DFT results

compound, space group, system, method, remark, result, experiment
InCuS, Cmme, -, PBE, -, volume 28.7 Å³/atom, -
GeSb2Te4, -, nanosheet, HSE03, -, ionization energy 4.90 eV, -
CdCrO3, Pnma, -, PBE+U, -, net magnetic moment 0.40 μB/atom, -
CsSrBr3, Pnma, "-2.25% [010] uniaxial strain, lateral dimensions fixed", PBEsol, -, mean electron effective mass 0.34 m_e, -
InAlNSb, R3m, -, r²SCAN, doubtful, mean Fermi velocity 4.419 10⁵ m/s, -
CaRuO2S, P4/mmm, -, MACE-MPA-0 (machine-learned potential), without LO-TO splitting, highest zone-center phonon frequency 634 cm-1, -
tausonite (SrTiO3), -, same cell size and shape as CaTiO3, r²SCAN, -, Poisson's ratio (Hill average) 0.248; longitudinal speed of sound in a polycrystal 8.769 km/s; transverse speed of sound in a polycrystal 5.074 km/s; elastic Debye temperature 744.3 K, "unstrained SrTiO3 (Pm-3m): Poisson's ratio = 0.236, Debye temperature = 490 K; unstrained SrTiO3 (perovskite structure, Pm-3m): longitudinal speed of sound = 8.03 km/s (polycrystal); unstrained SrTiO3 (perovskite, Pm-3m): transverse speed of sound = 4.778 km/s (298 K, Hill average of single-crystal elastic constants, ultrasonic pulse)"
ZnGeN2, P3m1, -, PBE, -, volume 12.1 Å³/atom, ZnGeN2 (Pna21): volume = 11.40 Å³/atom (diffraction)
BaMn2Sb2, I4/mmm, -, PBE, not the ground state, density of states within about 0.2 eV of the Fermi level 0.858 states/eV per atom; spin polarisation near the Fermi level -41.03 %; largest spin moment on one atom 3.292 μB, "ordered moment = 3.83 μB (for Mn, at 6 K, by neutron diffraction, on a single crystal)"
MgZnAl4O8, F-43m, -, PBE, -, shear modulus (Hill average) 99.64 GPa; Young's modulus (Hill average) 253.5 GPa; elastic constant C11 266.1 GPa; elastic constant C12 145.1 GPa; elastic constant C44 139.2 GPa, -
layered LiCoO2, R-3m, -, HSE03, -, theoretical band gap 3.94 eV, -
HfMoN2, P-6m2, same cell size and shape as HfZrN2, PBE, "doubtful: the average over energy may be far from the value at the Fermi level itself, and can even change the other way", density of states within about 0.2 eV of the Fermi level 0.726 states/eV per atom, -
Nb2W5, C2/m, uniaxially strained by +2% along [100], PBE+rVV10L, -, theoretical band gap 0.00 eV, -
W2MoTaSe8, P3m1, at 4 gigapascals, GFN1-xTB (tight binding), -, theoretical band gap 0.00 eV, -
MnBiSbTe4, -, nanosheet, PBEsol, -, formation energy -0.09 eV/atom, -
Ni4GeSi, C2/m, -, r²SCAN, -, density of states within about 0.2 eV of the Fermi level 0.363 states/eV per atom, -
CSi7, Pm, uniaxially strained by -3% along [100], r²SCAN, -, volume 16.9 Å³/atom, -
PtGe, P63mc, -, PBE, -, density 10.30 g/cm³; mean distance to the nearest neighbour 2.436 Å; lattice constant a 3.690 Å; lattice constant c 7.322 Å; shortest distance from Pt to another atom 2.436 Å, -
YNbO4, I-4m2, at 12 gigapascals, HSE06@PBE, -, theoretical band gap 3.94 eV, YNbO4 (C2/c) at ambient pressure: band gap = 4.4 eV (transmittance)
chalcopyrite CuGaS2, I-42d, -, PBEsol0, -, theoretical band gap 2.73 eV, "band gap = 2.43 eV (chalcopyrite, 300 K)"
BaInBi, I4_1md, -, WC, -, density of states within about 0.2 eV of the Fermi level 0.518 states/eV per atom, -
Ti2MoCN2, P-3m1, uniaxially strained by +1.6% along [1-100], PBEsol, -, "density of states within about 0.4 eV of the Fermi level 0.404 states/eV per atom; energy relative to the unstrained cell 3.130 meV/atom; uniaxial stress, positive in tension 6.665 GPa", -
PtPdSnSi, Pmc2_1, -, PET-OMat-S (machine-learned potential), -, volume 17.9 Å³/atom, -
GeSi3, Cm, uniaxially strained by +0.75% along [100], PBEsol, -, "hole mass (harmonic mean over directions) 0.180 m_e; energy relative to the unstrained cell 0.559 meV/atom; uniaxial stress, positive in tension 1.140 GPa", -